Simulation summary

zinc-blende SiGe [F-43m], at 1 GPa by GW (G0W0 from PBE) => calculated band gap 1.00 eV; vs expt.: Si0.5Ge0.5 (alloy, amorphous): optical gap 1.45 eV (film, hydrogenated a-Si,Ge:H, about 50 at.% Ge, glow discharge, Tauc plot)
zinc-blende InP [F-43m], -1.5% uniaxial strain along [001] by PBE0@PBE => calculated band gap 1.94 eV; vs expt.: unstrained InP (zinc blende, F-43m): band gap 1.34 eV (300 K)
zinc blende BP by HSE06@PBE => calculated band gap 1.97 eV; vs expt.: band gap 2.1 eV
rhombohedral Al4C3, pressurized to 16 GPa by GW (G0W0 from PBE) => calculated band gap 2.12 eV; vs expt.: Al4C3 (R-3m) at ambient pressure: band gap 2.3 eV (single crystal, optical absorption)
CuNb [#194] by vdW-DF2 => calculated band gap 0.00 eV
ordered Mg0.5Zn0.5O [#156] by GW (G0W0 from PBE) => calculated band gap 3.57 eV; vs expt.: Mg0.5Zn0.5O (alloy): band gap 4.5 eV (film, metastable solid solution)
AlGaInP3 [#156], +2.4% [0001] uniaxial strain by LDA => calculated band gap 1.03 eV
GaBNP [#156] by HSE06@PBE => calculated band gap 1.36 eV